Q: What does LDA give for cubic HfPtSi (space group F-43m)?
A: The conduction-band effective mass is 1.07 m_e.

Q: What does PBE give for rutile tin dioxide (space group P4_2/mnm) (P = 6 GPa)?
A: The hole effective mass (harmonic mean over directions) is 1.389 m_e.

Q: What does PBE give for rocksalt calcium sulfide?
A: The conduction-band effective mass is 0.43 m_e.

Task: estimate the PET-MAD-S 1.6 (machine-learned potential) result for TaNbN2 (space group P-3m1).
Answer: lowest optical-branch frequency at the BZ center (negative for an imaginary mode) 99.45 cm⁻¹

Q: What does PET-OMAD-S (machine-learned potential) give for Au2PdIn (space group P3m1) (remark: without LO-TO splitting)?
A: The highest optical phonon frequency at Γ is 206 cm⁻¹.

Q: What does LDA give for cubic C6Y (space group Pm-3m) (in the YB6 lattice)?
A: The density of electronic states g(E) within roughly 0.2 eV on either side of the Fermi level is 0.251 states/eV per atom.

Q: What does PBEsol give for rhombohedral C2HfNb (space group R-3m)?
A: The lowest optical-branch frequency at the BZ center (negative for an imaginary mode) is 153.5 cm⁻¹, the phonon-limited basal-plane resistivity at 300 K is 19.20 micro-ohm cm, the phonon-limited resistivity along the c axis at 300 K is 16.88 micro-ohm cm, the electron-phonon coupling strength λ is 0.542 and the 300 K electron mean free path is 6.005 nm.

Q: What does r2SCAN give for hexagonal HfN4TaZr2 (space group P-6m2)?
A: The elastic stiffness coefficient c33 is 563.2 GPa, the elastic stiffness coefficient c44 is 131.1 GPa, the Poisson's ratio (Voigt–Reuss–Hill average) is 0.253, the polycrystalline longitudinal sound velocity is 6.878 km s⁻¹, the shear sound speed (polycrystalline) is 3.957 km s⁻¹ and the θD from the mean sound velocity is 579.2 K.

Task: estimate the PBEsol result for tetragonal CaMoO4 (calcium molybdate) (space group I4_1/amd) (in the CaCrO4 lattice).
Answer: theoretical bandgap energy 3.75 eV
As measured, unstrained CaMoO4 (I41/a) has a band gap of 4.76 eV (single crystal, optical absorption edge).

Task: estimate the r2SCAN result for hexagonal MoRu5 (space group P-6m2).
Answer: V/N 13.8 A^3/atom

Task: estimate the PET-OMAD-S (machine-learned potential) result for rhombohedral RbS2Y (space group R-3m).
Answer: elastic stiffness coefficient c44 26.79 GPa, Poisson's ratio (Voigt–Reuss–Hill average) 0.245, polycrystalline longitudinal sound velocity 4.636 km s⁻¹, shear sound speed (polycrystalline) 2.693 km s⁻¹ and θD from the mean sound velocity 298.9 K

Q: What does PBEsol give for B2 ruthenium monosilicide (+1.5% strain along the [110] axis, no transverse cell relaxation) (remark: without LO-TO splitting)?
A: The highest optical phonon frequency at Γ is 241 cm⁻¹.